DFT results

| Crystal | Symmetry | System | Functional | Result | expt. |
|---|---|---|---|---|---|
| orthorhombic Hf2V5Ni3 | No. 51 | - | r2SCAN meta-GGA | largest atomic moment 1.07 μB; magnetisation 0.00 T; size of the spin polarisation at Fermi level 0.00 % | - |
| rhombohedral Co8AlSi4 | No. 166 | (0001) slab | r2SCAN meta-GGA | surface energy 2.21 J/m2 | - |
| NiNbF8 | R3 | - | r2SCAN+U+rVV10 | density 4.05 g/cm³; energy above competing phases 35 meV/atom; states at Fermi level 0.33 per eV per atom | - |
| monoclinic BeInAlSiN4 | No. 7 | - | HSE06 hybrid DFT | theoretical band gap 4.31 eV | - |
| YV6W | P4/nmm | - | r2SCAN meta-GGA | density 7.36 g/cm³; energy above competing phases 62 meV/atom; cohesive energy 4.98 eV/atom; states at Fermi level 1.34 per eV per atom | - |
| orthorhombic NiCr2ZrO6 | No. 33 | - | r2SCAN+U | largest atomic moment 2.37 μB; magnetisation 0.00 T; lead of parallel spins over the best other order -42 meV per magnetic atom | - |
| NiB | P63/mmc | - | r2SCAN meta-GGA | density 6.82 g/cm³; cohesive energy 5.44 eV/atom; states at Fermi level 0.75 per eV per atom | NiB (CrB type, Cmcm): density = 7.13 g/cm³ |
| CaCu5-type LaNi5 | P6/mmm | - | r2SCAN meta-GGA | theoretical band gap 0.00 eV | band gap = 0 eV (a metal, no gap) |
| monoclinic Cu2O(SeO4) | No. 12 | - | r2SCAN+U | density 4.69 g/cm³ | - |
| rhombohedral NiGe(BO3)2 | No. 148 | double counting: following, bands: pbesol, kelvin: 600 | PBEsol+DMFT at 600 K | magnetic ions' share of the states at the poorer edge of the gap by DMFT, taken as 0 if there is no gap or a wide band sets it 6 % | - |
| CsVF3 | R-3m | - | r2SCAN+U | density 4.85 g/cm³; energy above competing phases -18 meV/atom | - |
| rhombohedral AuSbTe3 | No. 166 | - | r2SCAN+rVV10 | volume 28.6 Å³/atom | - |
| tetragonal V2ZnSi3 | No. 123 | - | r2SCAN meta-GGA | density 5.39 g/cm³; energy above competing phases 102 meV/atom; cohesive energy 4.45 eV/atom; states at Fermi level 0.36 per eV per atom | - |
| MgVO2 | P2/c | (31-1) surface | r2SCAN meta-GGA | surface energy 1.26 J/m2 | - |
| monoclinic Ta5N3 | No. 8 | - | r2SCAN meta-GGA | formation energy -1.06 eV/atom | - |
| Ti2SnO5 | P21 | - | r2SCAN+rVV10 | formation energy -2.85 eV/atom | - |